Computed values

Within PW91, zinc-blende GaSb (F-43m) (uniaxially strained by +2% along [001]) is found to have an elastic strain energy of 1.863 meV/atom and a σ_uniaxial (tensile > 0) of 1.112 GPa.

Within DFT-PBEsol, K2Pt (Fm-3m) is found to have a VRH shear modulus G of 7.85 GPa, a Hill-averaged Young's modulus of 20.39 GPa, an elastic constant C11 of 30.27 GPa, an elastic constant C12 of 10.15 GPa and an elastic constant C44 of 6.65 GPa.

Within vdW-DF2, delta-Ni2Al3 is found to have a density of states within about 0.2 eV of the Fermi energy of 0.275 states/eV per atom.

AlAgRhRu (F-43m) was studied in DFT-PBEsol (remark: without LO-TO splitting), where its highest-frequency Γ mode without LO–TO splitting equals 272 1/cm.

Li4ICl3 (Pm-3m) was studied in DFT-PBEsol, where its bulk elastic modulus equals 30 GPa.

Within PET-MAD-S 1.6 (machine-learned potential), NbAs (P6_3/mmc) is found to have a bulk elastic modulus of 143 GPa. Measurements on NbAs (tetragonal, I41md) find a bulk modulus of 180 GPa (high-pressure XRD).

sinoite (Si2N2O) was studied in DFT-PBEsol, where its distance from oxygen to the furthest atom in its first coordination sphere equals 1.633 Å.

Within PET-OMAD-S (machine-learned potential), ZrP (Fm-3m) is found to have a VRH shear modulus G of 59.21 GPa, a Hill-averaged Young's modulus of 155.5 GPa, an elastic constant C11 of 332.3 GPa, an elastic constant C12 of 41.66 GPa, an elastic constant C44 of 29.12 GPa and a Hill-averaged Poisson ratio of 0.313.

Within DFT-PBEsol, B32 InNa (+2.4% biaxial strain in (001), no Poisson relaxation) (remark: without LO-TO splitting) is found to have a highest-frequency Γ mode without LO–TO splitting of 164 1/cm.

Within PBE+D3, 3C-SiC (F-43m) (uniaxially strained by -2% along [110]) (remark: doubtful) is found to have a calculated minimum direct energy gap of 4.355 eV. Measurements on unstrained SiC (cubic, F-43m) find a smallest direct gap of 6.0 eV (300 K).

cubic Rb2Se was studied in DFT-PBEsol, where its average volume per atom equals 42.0 Å³/atom. Experiment gives Rb2Se (Fm-3m) a volume of 42.97 Å³/atom (diffraction).

Within DFT-PBEsol, Al2Cu (P-3m1) is found to have an average volume per atom of 14.3 Å³/atom. Experiment gives Al2Cu (I4/mcm) a volume of 14.96 Å³/atom (diffraction).